Simulation summary

1. TiReSSe3 [P3m1]: r2SCAN+D3(BJ)+SOC D(E) averaged from about 0.2 eV below to about 0.2 eV above E_F 0.522 states/eV per atom, max. atomic spin moment m_s 0.573 μ_B, maximum absolute local orbital moment 0.142 μ_B
2. Ta4Nb2Mo3W3 [I4/mmm]: PET-OMat-S (machine-learned potential) bulk modulus K 226 GPa
3. MgCd3SSe3 [R3m], biaxial ε_∥ = +1%, (0001) plane: hybrid DFT (HSE06) minimum optical phonon frequency ω_min at the Γ point (imaginary modes negative) 31.68 cm^-1
4. LuSbO4 [P2/c]: DFT-PBEsol (remark: without LO-TO splitting) top zone-centre optical mode 724 cm^-1
5. In2BiSe [R-3m]: PBEsol+SOC (remark: doubtful: it includes the strain energy of another functional's geometry) E_form -0.17 eV atom⁻¹
6. In3Al4P4Bi3 [R3m]: DFT (r2SCAN) D(E) averaged from about 0.4 eV below to about 0.4 eV above E_F 0.226 states/eV per atom
7. AuPt2 [C2/m], in the AuCu2 lattice: DFT-PBEsol (remark: doubtful) D(E) averaged from about 0.4 eV below to about 0.4 eV above E_F 1.038 states/eV per atom
8. RbBaSrO6Cl [R3m]: DFT-PBEsol (remark: doubtful) static dielectric constant ε_0 11.5
9. WV2C3 [Amm2]: DFT-PBEsol minimum optical phonon frequency ω_min at the Γ point (imaginary modes negative) 145.3 cm^-1
10. LiAg2Al3Te6 [P31m]: vdW-DF3-opt1 (remark: doubtful: the gap is so narrow that the bands may be crossed or inverted) calculated band gap E_g 0.08 eV
11. Ag2LaSi2 [P4/mmm]: DFT (r2SCAN) volumetric mass density 6.872 g/cm³, average nearest-neighbor distance ⟨d_NN⟩ 2.642 angstrom, lattice parameter a 4.247 angstrom, c 5.503 angstrom, average of the 8 shortest interatomic distances from the Ag site 2.824 angstrom
12. Cs2SnCl5Br [I4mm]: DFT (r2SCAN) electron effective mass m* 0.57 m0
13. KInMo2O8 [P-3m1]: DFT (r2SCAN) volume per atom 17.7 Å³ per atom [observed: KInMo2O8 (Pnma): volume 15.81 Å³/atom (diffraction)]
14. Pb6S5Se [C2/m]: PBEsol0 calculated E_g (direct) 1.194 eV
15. Ge3SnS2Se2 [Cmmm]: DFT-PBEsol (remark: without LO-TO splitting) top zone-centre optical mode 224 cm^-1
16. Cd6ZnSe7 [R3m]: DFT (LDA) E_form -0.54 eV atom⁻¹
17. NaZnCdAlSe3S [P1]: DFT (r2SCAN) E_form -1.03 eV atom⁻¹
18. Hf2SnPbO8 [C2]: rev-vdW-DF2 volume per atom 11.7 Å³ per atom
19. ordered Ta0.5Nb0.5Co3 [Fm-3m], biaxial ε_∥ = +2%, (110) plane: DFT (r2SCAN) ρ(300 K) 11.4 μΩ·cm
20. YHfGe [P4/nmm]: DFT-PBEsol (remark: without LO-TO splitting) top zone-centre optical mode 181 cm^-1
21. Nb6Mo5W [Imm2]: DFT (r2SCAN) calculated band gap E_g 0.00 eV
22. TiTaGaC [P-3m1], biaxial ε_∥ = -1.5%, (0001) plane: MACE-MPA-0 (machine-learned potential) (remark: without LO-TO splitting) top zone-centre optical mode 597 cm^-1
23. barium acetylide [C2/m], in the CaC2 lattice: hybrid DFT (HSE06) (remark: doubtful: a control may not isolate what it is meant to, or may not be quite as described; without LO-TO splitting) top zone-centre optical mode 2032 cm^-1 [observed: unstrained BaC2 (I4/mmm): highest zone-centre phonon 1831 cm⁻¹ (powder, Raman)]
24. copper(I) dicyanamide [Cmcm], biaxial ε_∥ = +2%, (010) plane: rVV10 (remark: doubtful: it relaxed to a cell whose proportions differ from the given one's by over 8%) minimum optical phonon frequency ω_min at the Γ point (imaginary modes negative) 10.90 cm^-1
25. RbCl2 [C2/m]: hybrid DFT (HSE06) calculated E_g (direct) 4.157 eV
26. Co5As [Cmmm]: LDA+SOC net magnetization 0.89 μ_B/atom
27. GaP3 [R-3m]: DFT (LDA) D(E) averaged from about 0.2 eV below to about 0.2 eV above E_F 0.156 states/eV per atom
28. Ti3RuCN3 [P4mm]: optB88-vdW volume per atom 9.9 Å³ per atom
29. Rb2ZnGeTe4 [I-42m]: PET-OMAD-S (machine-learned potential) minimum optical phonon frequency ω_min at the Γ point (imaginary modes negative) 42.69 cm^-1
30. YBi3O4Se2 [Amm2], -1% biaxial strain in the (001) plane: hybrid DFT (HSE06) calculated band gap E_g 2.17 eV
31. SrZn2O3 [Immm]: DFT-PBEsol (remark: without LO-TO splitting) top zone-centre optical mode 580 cm^-1
32. BI3 [P63/m]: r2SCAN+D3(BJ) (remark: without LO-TO splitting) top zone-centre optical mode 686 cm^-1